Q: What does GW (G0W0@r²SCAN) give for Ga$_{4}$Ge$_{4}$Te$_{3}$S (Pm)?
A: The calculated band gap is 1.12 eV.

Task: estimate the PBEsol result for Ru2NiCuAl2 (P4mm) (-1% uniaxial strain along [100]).
Answer: volume 12.5 Å³/atom

Task: estimate the r2SCAN result for PtNi2Ga (I-4m2) (at 5 GPa).
Answer: lattice constant a 3.727 Å, lattice constant c 7.029 Å, density 13.00 g/cm³, mean distance to the nearest neighbour 2.561 Å, shortest distance from Ga to its first shell of neighbours 2.561 Å and longest distance from Ga to its first shell of neighbours 2.635 Å

Task: estimate the r2SCAN result for CuMoO$_{4}$ (P4/nbm).
Answer: net moment 0.17 μB/atom

Q: What does HSE06 give for CsNbCl$_{6}$ (F-43m)?
A: The volume is 37.2 Å³/atom.

Task: estimate the LDA result for PbSn2MgS4 (P2/m).
Answer: volume 22.7 Å³/atom

Q: What does N12 give for Ag$_{2}$CuInS$_{4}$ (Ama2) (remark: doubtful: it includes the strain energy of another functional's geometry)?
A: The energy of formation is -0.10 eV/atom.

Task: estimate the MACE-MPA-0 (machine-learned potential) result for Mn$_{3}$Ir (Pm-3n) (remark: not the ground state).
Answer: bulk modulus 184 GPa

Task: estimate the PBEsol result for ZrCo$_{7}$ (Fm-3m) (on the lattice of ZrIr7).
Answer: elastic constant C44 50.23 GPa, largest spin moment on one atom 2.014 μB, Poisson's ratio (Hill average) 0.217, longitudinal speed of sound in a polycrystal 3.821 km/s, transverse speed of sound in a polycrystal 2.297 km/s and elastic Debye temperature 309.3 K

Task: estimate the LDA result for PbH2S2 (P-3m1).
Answer: shear modulus (Hill average) 6.75 GPa, Young's modulus (Hill average) 18.44 GPa, elastic constant C11 37.02 GPa, elastic constant C12 26.50 GPa and elastic constant C13 16.15 GPa

Task: estimate the PBEsol+DMFT result for TaV$_{2}$Ni$_{6}$Zn$_{3}$ (Cmmm).
Answer: largest lasting moment of a d shell in the paramagnet 0.339 μB, largest instantaneous moment of a d shell 1.919 μB and mass enhancement of the quasiparticles 1.366

Task: estimate the PBEsol result for HfFe$_{2}$In (P4/mmm) (remark: without LO-TO splitting).
Answer: top optical phonon 262 cm-1

Task: estimate the PBEsol result for Na$_{3}$Ag$_{3}$Bi$_{2}$ (R-3m).
Answer: lowest optical phonon at the zone centre (negative if imaginary) 35.45 cm⁻¹, reflectance at 589 nm 61.39 %, refractive index at 589 nm 2.861, extinction coefficient at 589 nm 3.838, refractive index at 193 nm 0.711 and extinction coefficient at 193 nm 1.521

Q: What does PBEsol give for CoPtPd$_{2}$ (Pmm2)?
A: The density of states within about 0.2 eV of the Fermi level is 1.031 states/eV per atom, the mean Fermi velocity is 3.390 10⁵ m/s, the spin polarisation near the Fermi level is -44.02 %, the shear modulus (Hill average) is 90.25 GPa, the Young's modulus (Hill average) is 238.9 GPa and the largest spin moment on one atom is 2.062 μB.

Q: What does HSE06+D3(BJ) give for VPt$_{3}$Se$_{6}$Te$_{2}$ (P3m1) (+2% uniaxial strain along [11-20])?
A: The net moment is 0.14 μB/atom.

Task: estimate the PET-OMat-S (machine-learned potential) result for Ir2Co3PtAl2 (Pmmm).
Answer: shear modulus (Hill average) 84.29 GPa, Young's modulus (Hill average) 220.4 GPa, Poisson's ratio (Hill average) 0.307, longitudinal speed of sound in a polycrystal 4.845 km/s, transverse speed of sound in a polycrystal 2.555 km/s and elastic Debye temperature 361.5 K

Q: What does PET-OMat-S (machine-learned potential) give for MgCdSnPbS4 (I-4) (remark: without LO-TO splitting)?
A: The top optical phonon is 282 cm-1.

Q: What does PET-OMat-S (machine-learned potential) give for Cd$_{2}$Pb$_{3}$O$_{8}$ (C2/m)?
A: The lowest optical phonon at the zone centre (negative if imaginary) is 67.38 cm⁻¹.

Task: estimate the PBEsol result for Mn$_{4}$P$_{3}$ (C2/m) (remark: doubtful: the run may have ended in a false, metastable or unconverged electronic or spin state).
Answer: net moment 0.76 μB/atom

Q: What does HSE06+D3 give for uzonite (As$_{4}$S$_{5}$)?
A: The lattice constant a is 7.382 Å, the lattice constant b is 8.251 Å, the lattice constant c is 8.129 Å, the density is 3.144 g/cm³, the mean distance to the nearest neighbour is 2.239 Å and the β of the conventional cell is 101.1 °.
In experiments on it, a = 7.973, b = 8.096, c = 7.148 Å (single crystal, single-crystal X-ray diffraction, on the paper's own axes) and the density is 3.41 g/cm³ (uzonite, from X-ray cell).

Q: What does PET-OMat-S+D3(BJ) (machine-learned potential) give for Be2Si2P3As (P1) (P1 order with 58% unlike pairs)?
A: The shear modulus (Hill average) is 63.97 GPa, the Young's modulus (Hill average) is 156.1 GPa, the highest zone-centre vibration of the computed cell is 637.0 cm⁻¹, the energy relative to the C2 order is 39.12 meV/atom, the Poisson's ratio (Hill average) is 0.220 and the longitudinal speed of sound in a polycrystal is 7.717 km/s.

Q: What does r²SCAN+D3(BJ) give for C$_{4}$H$_{4}$Br$_{2}$HgN$_{2}$ (C2/c)?
A: The lattice constant a is 10.38 Å, the lattice constant b is 13.22 Å, the lattice constant c is 7.331 Å, the density is 3.966 g/cm³, the mean distance to the nearest neighbour is 1.483 Å and the β of the conventional cell is 132.8 °.
When it is measured, a = 10.178, b = 13.653, c = 7.438 Å (single crystal, single-crystal X-ray diffraction, on the paper's own axes).

Task: estimate the SevenNet-0 (machine-learned potential) result for Mo3Pt5 (Cmmm) (remark: without LO-TO splitting).
Answer: top optical phonon 175 cm-1

Task: estimate the rVV10 result for Cu$_{2}$AuSn (P4/mmm) (remark: doubtful: it includes the strain energy of another functional's geometry).
Answer: energy of formation 0.08 eV/atom

Q: What does PBEsol give for Ca$_{4}$La$_{4}$Sb$_{3}$As (Amm2)?
A: The density is 5.396 g/cm³, the mean distance to the nearest neighbour is 3.104 Å, the lattice constant a is 6.426 Å, the lattice constant b is 6.413 Å, the lattice constant c is 17.27 Å and the mean distance from the Ca site to its first shell of neighbours is 3.543 Å.

Q: What does HSE06 give for GdYIn$_{2}$Al$_{4}$ (P4/mmm)?
A: The transverse speed of sound in a polycrystal is 3.042 km/s and the elastic Debye temperature is 362.0 K.

Task: estimate the LAK result for TiNb$_{4}$ (I4/m).
Answer: density of states within about 0.2 eV of the Fermi level 1.429 states/eV per atom

Q: What does HSE06 give for Ga$_{2}$Sb$_{2}$Te$_{5}$Se (P1) (on the lattice of Ga2Al2Te5Se)?
A: The mean distance to the nearest neighbour is 2.600 Å and the mean distance from the Sb site to its 4 nearest neighbours is 2.885 Å.

Task: estimate the N12 result for MgAg$_{2}$SiTe$_{4}$ (I-42m) (-1.5% uniaxial strain along [110], other dimensions held).
Answer: mean electron mass 0.11 m_e

Task: estimate the r²SCAN+rVV10 result for NbW$_{2}$Se$_{6}$ (Cm).
Answer: volume 21.0 Å³/atom

Task: estimate the r2SCAN result for CaCuFeGe$_{2}$ (I-4m2) (+1.2% biaxial strain in the (001) plane) (remark: not the ground state).
Answer: volume 17.5 Å³/atom

Q: What does HSE06 give for Ba$_{2}$TaPbO$_{6}$ (P4/mmm)?
A: The elastic constant C33 is 192.3 GPa, the elastic constant C44 is 50.92 GPa, the Poisson's ratio (Hill average) is 0.255, the longitudinal speed of sound in a polycrystal is 5.057 km/s, the transverse speed of sound in a polycrystal is 2.899 km/s and the elastic Debye temperature is 385.4 K.